[vdW-DF] tetragonal Cs2CuF4 (I4/mmm): total magnetic moment per atom = 0.1 μB/atom
[DFT (PBEsol)] rhombohedral BaRuNi3O8 (R-3m): total magnetic moment per atom = 0.1 μB/atom
[HISS] orthorhombic Co5Al7 (Amm2) (remark: doubtful: the run may have ended in a false, metastable or unconverged electronic or spin state): total magnetic moment per atom = 0.5 μB/atom
[r2SCAN meta-GGA] SrCaFeN2 (C2/m), -2.25% uniaxial strain along [100]: total magnetic moment per atom = 0.0 μB/atom
[r2SCAN meta-GGA] full-Heusler MnCo2Sn, +2% uniaxial strain along [110]: total magnetic moment per atom = 1.3 μB/atom; vs experiment: unstrained MnCo2Sn (Fm-3m): saturation moment per atom 1.27 μB (saturation magnetisation)
[DFT-LDA] tetragonal VCo6Ge (P4/mmm), -1.5% biaxial strain in the (001) plane, other dimensions held: total magnetic moment per atom = 0.4 μB/atom
[HSE06 hybrid DFT] BaYFeNiO5 (P4mm) (remark: doubtful): total magnetic moment per atom = 0.3 μB/atom
[DFT (PBEsol)] tetragonal PrCuAl3 (I4mm): total magnetic moment per atom = 0.4 μB/atom
[DFT (PBEsol)] cubic NbMoF6 (Fm-3m): total magnetic moment per atom = 0.1 μB/atom
[DFT-LDA] tetragonal Ti3NbRu3Co (P4mm): total magnetic moment per atom = 0.0 μB/atom
[r2SCAN meta-GGA] tetragonal TiTa4Fe5 (P4/mmm) (remark: doubtful): total magnetic moment per atom = 0.5 μB/atom
[rev-vdW-DF2] rhombohedral RuCl2F6 (R-3): total magnetic moment per atom = 0.2 μB/atom
[PBEsol+U] hedenbergite (CaFeSi2O6), spins ferromagnetic: total magnetic moment per atom = 0.4 μB/atom
[r2SCAN meta-GGA] Ba2UMnS6 (Fm-3m), +0.5% uniaxial strain along [110]: total magnetic moment per atom = 0.5 μB/atom
[r2SCAN meta-GGA] LaDyCu2Si2 (P-3m1): total magnetic moment per atom = 0.8 μB/atom
[DFT-LDA] cubic NpCo2 (Fd-3m): total magnetic moment per atom = 0.6 μB/atom
[MS2] trigonal Tl2LiCrH6 (P-3m1): total magnetic moment per atom = 0.3 μB/atom
[HSE12s] tetragonal GdVO4 (P4/nbm): total magnetic moment per atom = 1.2 μB/atom
[DFT (PBEsol)] hexagonal VNiSi (P-62m) (remark: not the ground state): total magnetic moment per atom = 0.2 μB/atom
[HISS] orthorhombic ZrCrAs (Pnma), on the lattice of ZrCrP: total magnetic moment per atom = 0.0 μB/atom
[r2SCAN+SOC] UGe2 (Cmmm): total magnetic moment per atom = 0.7 μB/atom; vs experiment: saturation moment per atom 0.5 μB
[DFT-LDA] tetragonal FeNiCu2 (I-4m2): total magnetic moment per atom = 0.8 μB/atom
[r2SCAN meta-GGA] rhombohedral Co5PdNi2 (R3m): total magnetic moment per atom = 1.4 μB/atom
[r2SCAN meta-GGA] orthorhombic RhPd3 (Pmmn): total magnetic moment per atom = 0.7 μB/atom